In<sub>2</sub>SeS<sub>2</sub> (No. 9) by r2SCAN+rVV10 → calculated E<sub>g</sub> 0.9 eV
SrNb<sub>2</sub>Se<sub>4</sub> (No. 11) by hybrid DFT (HSE06) → calculated E<sub>g</sub> 0.0 eV
Si<sub>6</sub>C<sub>6</sub>H<sub>7</sub> (No. 9) by hybrid DFT (HSE06) → calculated E<sub>g</sub> 3.6 eV
CuSiB<sub>6</sub> (No. 64) by hybrid DFT (HSE06) → calculated E<sub>g</sub> 1.5 eV
lithium disilicate (No. 37) by hybrid DFT (HSE06) → calculated E<sub>g</sub> 7.1 eV
rhombohedral bismuth(III) selenide by hybrid DFT (HSE06) → calculated E<sub>g</sub> 0.7 eV [experimental value: band gap 0.28 eV (tetradymite type)]
MgHg<sub>3</sub>Te<sub>4</sub> (No. 121) by hybrid DFT (HSE06) → calculated E<sub>g</sub> 0.8 eV
RbH2S3 (P1) by r2SCAN+rVV10 → calculated E<sub>g</sub> 2.4 eV
Ca<sub>23</sub>PbW<sub>7</sub>PoO<sub>48</sub> (No. 2) by r2SCANh → calculated E<sub>g</sub> 1.2 eV
In2S3 (R-3c) by hybrid DFT (HSE06) → calculated E<sub>g</sub> 1.5 eV [experimental value: In2S3 (β, I41/amd): band gap 2.1 eV (indirect)]
Mn<sub>3</sub>PdO<sub>8</sub>·4H<sub>2</sub>O (No. 2) by r2SCAN+rVV10 → calculated E<sub>g</sub> 1.6 eV
MgIrB (No. 180) by hybrid DFT (HSE06) → calculated E<sub>g</sub> 0.0 eV
Na<sub>4</sub>O(OH)<sub>2</sub> (No. 139) by r2SCAN+rVV10 → calculated E<sub>g</sub> 2.5 eV
dimolybdenum nitride (No. 194) by hybrid DFT (HSE06) → calculated E<sub>g</sub> 0.0 eV [experimental value: Mo2N (phase not stated): band gap 0 eV (a metal, no gap)]
Bi<sub>2</sub>TeO<sub>6</sub> (No. 19) by hybrid DFT (HSE06) → calculated E<sub>g</sub> 3.8 eV
indium monosulfide (No. 8) by hybrid DFT (HSE06) → calculated E<sub>g</sub> 0.9 eV [experimental value: InS (Pnnm): band gap 1.9 eV (single crystal, 300 K, optical measurements)]
Ga5V4O16(PO4)·H2O (P1) by DD-RSH-CAM with spin-orbit coupling → calculated E<sub>g</sub> 8.1 eV
rutile hafnia by hybrid DFT (HSE06) → calculated E<sub>g</sub> 5.6 eV [experimental value: HfO2 (phase not stated): band gap 6.0 eV]
GeTa<sub>2</sub>O<sub>6</sub> (No. 9) by an optimally tuned hybrid with spin-orbit coupling → calculated E<sub>g</sub> 3.9 eV
BiSb<sub>3</sub>O<sub>6</sub> (No. 2) by hybrid DFT (HSE06) → calculated E<sub>g</sub> 3.2 eV
Ba<sub>2</sub>PtH<sub>4</sub> (No. 62) by r2SCAN+rVV10 → calculated E<sub>g</sub> 1.6 eV
Cs<sub>16</sub>W<sub>7</sub>O<sub>29</sub> (No. 6) by hybrid DFT (HSE06) → calculated E<sub>g</sub> 3.0 eV
Ca<sub>6</sub>MgCu<sub>22</sub> (No. 107) by DFT (r2SCAN) → calculated E<sub>g</sub> 0.0 eV
Sc<sub>2</sub>Ti<sub>6</sub>TaN<sub>11</sub> (No. 2) by DFT (r2SCAN) → calculated E<sub>g</sub> 0.0 eV